DFT results

Within r2SCAN, Mg2 O6 Si1 Ti1 (R3, #146) (+3% strain along [0001], no Poisson relaxation) is found to have a computed smallest direct gap of 3.786 eV.
gamma-Nb<sub>4</sub>N<sub>3</sub> was studied in PBEsol, where its density of states N(E) averaged over approximately E<sub>F</sub> ± 0.2 eV equals 0.404 states/eV per atom.
Within PBEsol, Mo6 S8 Sb1 (R-3, #148) ((0001)-plane biaxial strain: +3%) is found to have a volume per atom of 18.5 Å³/atom.
S10 Ta3 V1 (Amm2, #38) was studied in PBEsol (remark: doubtful), where its hole effective mass (harmonic mean over directions) equals 0.723 m_0.
cubic Ni<sub>4</sub>N was studied in PBEsol (remark: doubtful), where its density of states N(E) averaged over approximately E<sub>F</sub> ± 0.2 eV equals 1.543 states/eV per atom and its spin polarization near E<sub>F</sub> equals -45.29 %.
Within MACE-MPA-0 (machine-learned potential), Si8 Ti3 W4 Zr1 (Pm, #6) (remark: doubtful: it relaxed to a cell whose proportions differ from the given one's by over 8%) is found to have a formation energy of -0.39 eV per atom.
Al2 Ni1 (Immm, #71) was studied in RPBE, where its volume per atom equals 13.8 Å³/atom.
MoReP2Cl2 (P-6m2) (at 3 GPa) was studied in PBE+D3(BJ), where its volume change equals -4.090 %.
Measurements on unstrained Ba3 N2 O12 Si6 (P-3) find a = 7.522, c = 6.468 Å (X-ray diffraction). Ba3 N2 O12 Si6 (P-3, #147) (ε_[1-100] = +1%, uniaxial) was studied in r2SCAN, where its unit-cell edge length a equals 7.569 Å, its lattice parameter c equals 6.478 Å, its mass per unit volume equals 4.164 g/cm^3, its mean nearest-neighbour (NN) spacing equals 1.773 Å, its shortest Si nearest-neighbour distance equals 1.589 Å and its distance from Si to its farthest first-shell neighbor equals 1.739 Å.
Within PBEsol, ordered Ge<sub>0.125</sub>Si<sub>0.875</sub>C (P3m1, #156) (ε_[0001] = -1%, uniaxial) is found to have a hole effective mass (harmonic mean over directions) of 0.662 m_0, an energy relative to the unstrained structure of 1.770 meV per atom and a stress along the uniaxial loading direction (positive for tension) of -5.300 GPa.
Within optB86b-vdW, Al5 Cu1 (P-3m1, #164) (ε_[0001] = -1.5%, uniaxial) (remark: doubtful) is found to have an energy relative to the unstrained structure of 2.093 meV per atom.
Within PBE+D3(BJ), Re2SSe3 (P-6m2) is found to have a formation energy of -0.18 eV per atom.
Within LDA, Re1 S2 Se2 W1 (Pm, #6) (ε<sub>biax</sub> = +4.5% in the (001) plane, all other strains zero) is found to have an energy relative to the unstrained structure of 42.44 meV per atom and a mean in-plane stress σ<sub>∥</sub> (positive = tensile) of 7.771 GPa.
Within PBEsol, Pb8 S1 Se3 Te4 (C2/m, #12) is found to have a unit-cell edge length a of 15.29 Å, a unit cell dimension b of 8.835 Å, a lattice parameter c of 7.649 Å, a mass per unit volume of 8.310 g/cm^3, a mean nearest-neighbour (NN) spacing of 3.067 Å and a conventional unit-cell parameter β of 109.5 °.
Within r2SCAN, F3 Fe1 O9 V5 (Amm2, #38) is found to have a net magnetization of 0.67 μB/atom.
Al2 Bi1 La1 O6 (R32, #155) was studied in r2SCAN, where its hole effective mass (harmonic mean over directions) equals 1.819 m_0.